Formula & Space group & Case & experiment & Method & Remark & Result \\
\hline
Y5Sb3 & P6_3/mcm & substitutional indium on the antimony site, 1 in every 12 substituted & - & HSE & - & mean density of states in a window of roughly ±0.4 eV centred on EF 0.616 states/eV per atom \\
(010)-oriented In3AsSb2 surface & C2/m & d_slab = 8.9 Å & - & GGA-PBEsol & - & surface energy 0.4 J/m² \\
Sr3YIr8 & Cm & neutral iridium vacancy (site 3 of 4), supercell of 36 atoms & - & r2SCAN+SOC & - & mean density of states in a window of roughly ±0.4 eV centred on EF 0.789 states/eV per atom \\
(010)-oriented MgCdHgS3 surface & Imm2 & d_slab = 8.2 Å & - & HSE & - & electron affinity 4.0 eV \\
(110)-oriented CaPtAs surface & Pmc2_1 & d_slab = 3.9 Å & bulk CaPtAs (I41md): band gap 0 eV (a metal, no gap) & HISS & - & calculated band-gap energy 1.0 eV \\
ordered Hf1.5Zr1.5NbN4 & C2/m & neutral carbon interstitial, supercell of 48 atoms & - & HSE & - & mean density of states in a window of roughly ±0.4 eV centred on EF 0.249 states/eV per atom \\
Ti2WMoC3 & P1 & - & - & HSE & - & mean density of states in a window of roughly ±0.4 eV centred on EF 0.284 states/eV per atom \\
Sr6Zn5Al & Cmmm & - & - & GGA-PBEsol & - & elastic Debye temperature θD 230.3 K \\
IrCuAl2 & Cmme & substitutional lead on the iridium site, 1 in every 8 substituted & - & DFT-LDA & - & mean density of states in a window of roughly ±0.4 eV centred on EF 0.279 states/eV per atom \\
Zr3Ti3FeSe2 & P31m & - & - & AM05 & - & calculated band-gap energy 0.0 eV \\
Nb2WMo & Fm-3m & (110) surface, 9.0 Å film & - & r²SCAN & - & mean nearest-neighbour distance 2.732 angstrom; geometric slab thickness excluding atomic radii 6.759 angstrom; min. internuclear distance 2.719 angstrom \\
V2MoB6 & P6/mmm & substitutional tungsten on the vanadium site, 1 in every 6 substituted & - & MACE-MPA-0 (machine-learned potential) & - & substitution energy 1.8 eV \\
(10-10)-oriented FeCo5 surface & P-62m & d_slab = 3.7 Å & - & GGA-PBEsol & - & mean density of states in a window of roughly ±0.2 eV centred on EF 1.249 states/eV per atom; largest local magnetic moment (spin contribution) 2.547 μ_B \\
(100)-oriented GdOs2Si2 surface & I4/mmm & d_slab = 8.3 Å & - & GGA-PBEsol & - & work function 4.5 eV \\
SrAl6HfO12 & C2 & neutral oxygen vacancy (site 2 of 6), relative to the pure elements, supercell of 40 atoms & - & r²SCAN & - & E_form 6.5 eV \\
potassium hexafluoroiridate(V) (KIrF6) & R-3m & (11-20) face, d_slab = 3.8 Å & - & GGA-PBEsol & - & net magnetization 0.2 Bohr magnetons per atom \\
(110)-oriented HfTiMoCu surface & P4mm & d_slab = 4.6 Å & - & HSE & - & work function 4.1 eV \\
Bi3Te2Se2 & C2/m & substitutional bromine on the selenium site, 25% Br-doped & - & GGA-PBEsol & - & mean density of states in a window of roughly ±0.4 eV centred on EF 0.422 states/eV per atom \\
W2Mo13 & P-1 & - & - & r²SCAN & - & lattice parameter a 5.226 angstrom; unit-cell parameter b 7.051 angstrom; c-axis length 7.054 angstrom \\
GdVO4 & I41/amd & Si substituting for O, 1 in 24 & - & RS-DDH & - & calculated energy gap between occupied and unoccupied states 1.654 eV; net spin magnetic moment per cell 44 μ_B; largest local magnetic moment (spin contribution) 6.943 μ_B \\
sodium peroxide (NaO) & Immm & (010) face, d_slab = 4.8 Å & - & HSE & - & electron affinity 1.5 eV \\
ordered AlAs0.5Sb0.5 & R-3m & - & - & AM05 & - & mean density of states in a window of roughly ±0.4 eV centred on EF 0.362 states/eV per atom \\
(100)-oriented Sr2MnO3Cl surface & P4/nmm & d_slab = 9.6 Å & - & DFT-LDA & doubtful: it includes the strain energy of another functional's geometry & surface energy 1.1 J/m² \\
AlP & P42/mnm & (001) surface, 3.9 Å film & - & TASK & - & electron affinity 2.8 eV \\
Mg6Ga2N & Fm-3m & - & - & MS-PBEl & - & mean density of states in a window of roughly ±0.2 eV centred on EF 0.427 states/eV per atom \\
Nb5IrRh4 & P4/mmm & (110) surface, 8.0 Å film & - & HSE & - & work function 4.4 eV \\
(010)-oriented Ni4InSb surface & Cmcm & d_slab = 8.7 Å & - & r²SCAN & - & surface energy 1.4 J/m² \\
ordered In0.75Ga0.25As0.75Sb0.25 & P1 & neutral indium-on-antimony antisite, supercell of 32 atoms & - & r²SCAN & - & calculated energy gap between occupied and unoccupied states 0.000 eV \\
Zr4PdAu & P4/mmm & - & - & PET-MAD-S 1.6 (machine-learned potential) & - & K0 103 GPa \\
VRh3 & Pm-3m & Cr substituting for V, 1 in 8 & - & TASK & doubtful & mean density of states in a window of roughly ±0.4 eV centred on EF 0.778 states/eV per atom; DOS spin polarization near EF 12.24 %; net spin magnetic moment per cell 2.959 μ_B; largest local magnetic moment (spin contribution) 3.343 μ_B \\
Fe2Pt4Pd3 & C2/m & - & - & SevenNet-0 (machine-learned potential) & - & lowest q = 0 optical phonon frequency ν_opt (minus sign if imaginary) 48.01 cm⁻¹ \\
MnPt5 & C2/m & neutral platinum-on-manganese antisite, supercell of 36 atoms & - & r²SCAN & - & mean density of states in a window of roughly ±0.4 eV centred on EF 1.033 states/eV per atom; DOS spin polarization near EF 3.61 %; net spin magnetic moment per cell 4.798 μ_B; largest local magnetic moment (spin contribution) 4.177 μ_B \\